Formula & Symmetry & Case & Method & Result & experiment \\
\hline
Sc3NiGa & C2/m & - & r2SCAN meta-GGA & net moment 0.2 μB per atom & - \\
rhombohedral sodium lanthanum disulfide & R$\bar{3}$m & - & DFT (PBEsol) & density 3.78 g/cm³ & - \\
PaC & Fm-3m & - & r2SCAN+rVV10 & density 12.37 g/cm³; energy above competing phases -52 meV/atom; cohesive energy 7.87 eV/atom; states at Fermi level 0.76 per eV per atom & - \\
Nb-doped MoS$_2$ (10^20.5 cm⁻³) grown at 1100 °C with an anion share of 0.8 & - & - & VASP (PBEsol) & log10 of the holes per cm³ 20.50; log10 of the solubility per cm³ 20.95; supersaturation -0.343 eV & - \\
hexagonal RbBr$_2$F & P$\bar{6}$m2 & - & an optimally tuned hybrid with spin-orbit coupling & calculated band gap 5.0 eV & - \\
NaCl-type thorium nitride & - & (100) slab & r2SCAN meta-GGA & surface energy 1.2 J/m² & - \\
trigonal SrBiTaO$_6$ & P312 & - & DFT (PBE) & net moment 0.0 μB per atom & - \\
monoclinic CsPdPtS$_3$ & C2/m & (001) slab & r2SCAN+rVV10 & ionization potential 3.2 eV & - \\
orthorhombic lithium aluminum ditelluride & Pnma & - & r2SCAN+rVV10 & calculated band gap 1.7 eV & - \\
wittichenite (BiCu$_3$S$_3$) & - & - & r2SCAN+rVV10 & volume 19 Å³ per atom & volume 19.26 Å³/atom (diffraction) \\
Si-face 3C-SiC(111) terminated with 2/3 F and 1/3 Cl under +2.5% strain & - & - & DFT (PBEsol) & grafting energy -0.963 eV per site & - \\
Si: silicon with 1 P added and 3 Si removed, in charge state +1, structure 418f82 & - & - & our DFT code (PBEsol) & energy from the start -0.02 eV & - \\